DFT results

monoclinic RuGd₂O₅ (#12)
functional: r2SCAN+rVV10
atomic volume: 13.5 Å3/atom

tetragonal AlRu₂Mn₂ (#139)
functional: r2SCAN
ΔEf: -0.36 eV/atom

Cs2Au2Sn (Fdd2)
functional: r2SCAN
total magnetic moment per atom: 0.00 μB per atom

cubic In₂RhCo₃Zr₂ (#224)
functional: r2SCAN
ΔEf: -0.44 eV/atom

orthorhombic Pd₅CoGe₃ (#38), double counting: fixed, bands: pbesol, kelvin: 600
functional: PBEsol+DMFT at 600 K with a fixed double counting
DMFT magnetic-ion character of the band-edge states (lesser of the two edge values, 0 if there is no gap or a broad band defines it): 0.00 %

orthorhombic UBi₂O₆ (#29)
functional: r2SCAN
ΔEf: -2.23 eV/atom

cubic Pd₆NiSb (#225), u: 4.0, double counting: fixed, bands: r2scan, kelvin: 600
functional: r2SCAN+DMFT at 600 K with U = 4 eV and a fixed double counting
DMFT magnetic-ion character of the band-edge states (lesser of the two edge values, 0 if there is no gap or a broad band defines it): 0.00 %

Fe7Co3Al10 (P2/m), (001) surface
functional: r2SCAN
electron work function: 4.32 eV

cubic AgAt (#225)
functional: r2SCAN+rVV10
compression modulus: 41 GPa

clinopyroxene MnCaSi₂O₆, double counting: following, bands: pbesol, kelvin: 600
functional: PBEsol+DMFT at 600 K
DMFT magnetic-ion character of the band-edge states (lesser of the two edge values, 0 if there is no gap or a broad band defines it): 0.00 %

La2PdIrO6 (C2/c)
functional: r2SCAN
atomic volume: 13.5 Å3/atom

Li6Ni2CuN3 (C2/m)
functional: r2SCAN
maximum magnetic moment on an individual atom: 0.65 Bohr magnetons
saturation magnetisation μ_0M_s: 0.00 T
absolute spin polarisation at the Fermi level: 0.00 %
energy advantage of parallel spin alignment over the best alternative arrangement: -17 meV per magnetic atom

monoclinic IrCr₂Se₅ (#8)
functional: r2SCAN+rVV10
remark: the magnetic order is undecided
total magnetic moment per atom: 0.00 μB per atom

Mg2VO4 (P4122)
functional: r2SCAN
atomic volume: 10.5 Å3/atom

antiperovskite PbSr₃O (#221)
functional: HSE06 with spin-orbit coupling
decrease in the HSE06 bandgap on including SOC: 0.15 eV
energy gap Eg from HSE06 neglecting spin-orbit interaction: 0.15 eV

BiSc3O6 (Ia-3)
functional: r2SCAN+rVV10
ΔEf: -3.18 eV/atom

triclinic LaClO₆S (#2), no spin
functional: r2SCAN+rVV10
ΔEf: -1.81 eV/atom

orthorhombic TeO₂ (#62)
functional: r2SCAN+rVV10
atomic volume: 14.2 Å3/atom
experiment: TeO2 (P41212): volume 14.70 Å³/atom (diffraction)

tetragonal AlCd₂LiTe₄(103) surface (#82)
functional: r2SCAN
specific surface energy: 0.39 J m-2

cubic Ir₈Rh₈Sc₆Ge₇ (#225)
functional: r2SCAN
density ρ: 11.60 g cm⁻³
E_hull (compound itself excluded from the hull): 86 meV per atom
cohesive energy of the solid: 5.98 eV/atom
D(EF): 0.49 per eV per atom

monoclinic Mo₄As₃ (#12), compare: mixture
functional: BEEF-vdW
BEEF-vdW formation energy: -0.083 eV/atom
BEEF-vdW ensemble spread in E_form: 0.126 eV/atom
spread in the energy relative to the mixture of competing phases: 42 meV per atom
fraction of the ensemble in which it is lower in energy than the mixture of competing phases: 0.00 %

tetragonal Bi₂InCdBa (#119)
functional: r2SCAN+rVV10
total magnetic moment per atom: 0.00 μB per atom

2H-NbS2 (P63/mmc)
functional: r2SCAN
maximum magnetic moment on an individual atom: 0.44 Bohr magnetons
saturation magnetisation μ_0M_s: 0.00 T
energy advantage of parallel spin alignment over the best alternative arrangement: -6.2 meV per magnetic atom

beta'-Mo₉O₂₆
functional: r2SCAN+U
ΔEf: -1.92 eV/atom
experiment: Mo9O26 (phase not stated): formation enthalpy -6531 kJ/mol